When Ti₂CN (Cmmm, no. 65) (+3% shear, axes [100] and [010]) is calculated with DFT-r2SCAN, the average nearest-neighbor distance ⟨d_NN⟩ is 2.108 Å, the shortest bond length from Ti to its first coordination sphere is 2.091 Å and the longest Ti bond length in the first coordination shell is 2.212 Å.
When Ni8GeSi7 (Cm) (+1.6% biaxial strain in the (001) plane) is calculated with BLYP, the N(E) within ~0.4 eV of E_F is 0.312 states/eV per atom.
We ran DFT-PBEsol on a sheet of ReSSe (remark: doubtful) and found that its work function Φ is 4.28 eV.
When Ru2SnSeS2 (Pc) (+3% uniaxial strain along [010]) is calculated with DFT-PBEsol, the calculated band gap E_g is 0.00 eV.
We ran DFT-PBE on SnSi₃ (P3m1, no. 156) ((0001)-plane biaxial strain: -1.6%) and found that its relative change in the (0001) interplanar spacing is 0.588 %.
We ran DFT (LDA) on BCT-zinc oxide and found that its mean atomic volume is 11.8 Å^3/atom. In the lab, ZnO (P63mc) shows a volume of 11.90 Å³/atom (293 K, diffraction).
When 1H-CaAlSi (P-6m2, no. 187) is calculated with PW91, the N(E) within ~0.2 eV of E_F is 0.352 states/eV per atom and the average Fermi velocity is 6.428 10⁵ m/s.
We ran DFT-PBE on spinel magnesium orthosilicate (+1.8% shear, axes [001] and [110]) and found that its E(ε) − E(0) is 1.261 meV atom⁻¹ and its τ_shear is 2.255 GPa.